DFT results

compound, space group, system, method, V/N [Å3/atom], observed
NaSrZnBi, Imm2, -, r2SCANh+SOC, 29.7, -
zincblende CoN, -, -, hybrid DFT (HSE06), 9.2, -
Zn₄S₂SeTe, P3m1, -, hybrid DFT (HSE06), 22.9, -
MgCdSc₈Zr₂, I4/mmm, +0.8% (110) biaxial strain, hybrid DFT (HSE06), 24.2, -
SrPtAs, Fdd2, -, hybrid DFT (HSE06), 23.1, -
MgInZr8Cu2, I4/mmm, -, r2SCAN-L, 21.0, -
TaTiC₂, Pmmn, -, PET-OMAD-S (machine-learned potential), 10.4, -
stannite Cu₂CdGeS₄, -, -, DFT (PBEsol), 19.4, Cu2CdGeS4 (Pmn21): volume = 19.85 Å³/atom (diffraction)
InGa₅N₆, P31m, -, DFT (LDA), 11.7, -
Li₃PS₄, P-43m, -, BLYP, 21.0, -
Y₃PtAl₃Sn₂, P-62m, -, MS2, 21.7, -
Al2PSb, P3m1, -, DFT (PBEsol), 24.5, -